## SnGe3O6 [R3]
DFT-HSE06 results
calculated direct gap Eg^dir: 4.28 eV
calculated band-gap energy (incl. SOC): 3.61 eV

## NaLiMg4GaAlTe8 [No. 111]
r2SCAN+rVV10 results
mass density: 3.96 g cm⁻³
energy above the lowest-energy combination of other phases: 21 meV/atom
cohesive energy Ec: 3.18 eV per atom

## Y11Ni60C6 [Im-3m], (110) surface
DFT-r2SCAN results
r²SCAN adsorption energy of F: -2.52 eV

## ZnHfTa2O8 [No. 15]
DFT-r2SCAN results
average volume per atom: 11.6 Å³/atom

## CaMgGa4Te8 [No. 81]
DFT-r2SCAN results
bulk elastic modulus: 26 GPa

## TiAs2O7 [No. 14]
DFT-r2SCAN results
mass density: 3.68 g cm⁻³
energy above the lowest-energy combination of other phases: -47 meV/atom
cohesive energy Ec: 4.92 eV per atom

## ScRhO3 [No. 155]
DFT-r2SCAN results
ΔHf: -2.33 eV per atom

## KEr2CuS4 [No. 63]
DFT-r2SCAN results
remark: 4f moments left out
total magnetic moment per atom: 0.00 μB per atom

## MgBe2Cl6 [No. 43]
DFT-r2SCAN results
mass density: 1.89 g cm⁻³
energy above the lowest-energy combination of other phases: 36 meV/atom
cohesive energy Ec: 3.69 eV per atom

## K2ZnZrSe4 [Cm]
r2SCAN+rVV10 results
ΔHf: -1.38 eV per atom

## Na3ScCl6 [No. 1]
derived from HSE06, and from the study of self-trapping (r2SCAN+rVV10, with the carrier's self-interaction removed), with any spin-orbit correction results
calculated separation of the self-trapped hole level from the CBM (any SOC correction included in the gap): 2.23 eV

## Rb4NaLa2TaO8 [No. 64]
r2SCAN+rVV10 results
ΔHf: -2.63 eV per atom

## Sr3Nb2O7 [Cmcm]
DFT-r2SCAN results
average volume per atom: 14.0 Å³/atom

## cristobalite-type PON [No. 24]
DFT-r2SCAN results
r2SCAN electronic dielectric constant: 3.08

## NaScSiO4 [No. 62], (010) face
DFT-r2SCAN results
ionization potential (IP): 6.03 eV

## Ba2BiNbO6 [No. 148], (11-20) face
DFT-r2SCAN results
remark: may be polar
surface energy γ: 1.10 J/m2

## BaSr2As2 [No. 164], (01-11) face
DFT-r2SCAN results
surface energy γ: 0.45 J/m2

## La2W2O9 [P-1]
DFT-HSE06 results
average volume per atom: 13.6 Å³/atom
measured: volume = 13.37 Å³/atom (293 K, diffraction)

## SnGe3O8 [No. 65]
DFT-r2SCAN results
ΔHf: -1.79 eV per atom

## SrRh [No. 141]
DFT-r2SCAN results
ΔHf: -0.24 eV per atom

## K2ReO4 [No. 139], double counting: following, kelvin: 600
r2SCAN+DMFT at 600 K, paramagnetic results
paramagnetic DMFT band gap: 0.0 eV
m*/m_band (DMFT): 1.35
coefficient of the T-linear electronic heat capacity per formula unit in DMFT: 3.3 mJ/(mol K²)
largest screened local moment along one axis from paramagnetic DMFT: 0.21 μB
max. local √⟨m_z²⟩ (DMFT): 1.59 μB

## Sc3GeN3 [No. 8], no spin
DFT-r2SCAN results
average volume per atom: 13.5 Å³/atom

## Ca4WO7 [No. 4], (001) face
the study of a molecule's splitting in DFT (r2SCAN, on a path from the gas that only a learned potential relaxed) results
remark: on (001)
activation barrier Ea for dissociative adsorption of H2(g) calculated with the r2SCAN functional: 0 eV

## LiMnO2 [No. 14]
r2SCAN+U results
mass density: 4.36 g cm⁻³
energy above the lowest-energy combination of other phases: -37 meV/atom
measured: LiMnO2 (orthorhombic, Pmmn): density = 4.2 g/cm³